Computed values

1. MnFeCo6 [Pmm2], 1 + 1 superlattice: MEAM (force field) mean atomic volume 11.2 Å³/atom
2. Ru-Ir compound RuIr [P4/mmm], periodic 1/1 multilayer: DFT (PBE) mean atomic volume 14.1 Å³/atom
3. Nb2TiVSi4 (niobium titanium vanadium silicide) [Pmm2]: MACE-MPA-0 (machine-learned potential) (remark: doubtful: it relaxed to a cell whose proportions differ from the given one's by over 8%) mean atomic volume 14.9 Å³/atom
4. YAuZn [I4mm]: PW91 mean atomic volume 20.9 Å³/atom
5. tetragonal WSi2: SevenNet-0 (machine-learned potential) mean atomic volume 13.7 Å³/atom; vs lab value: volume 13.48 Å³/atom (diffraction)
6. AlGaPAs [R3m], 2 + 2 superlattice: DFT (PBEsol) mean atomic volume 21.5 Å³/atom
7. hexagonal CdTe: Stillinger-Weber (force field) mean atomic volume 34.0 Å³/atom; vs lab value: CdTe (F-43m): volume 34.01 Å³/atom (diffraction)
8. La2SbF2Cl [P4mm]: SevenNet-0 (machine-learned potential) (remark: doubtful: it relaxed to a cell whose proportions differ from the given one's by over 8%) mean atomic volume 23.0 Å³/atom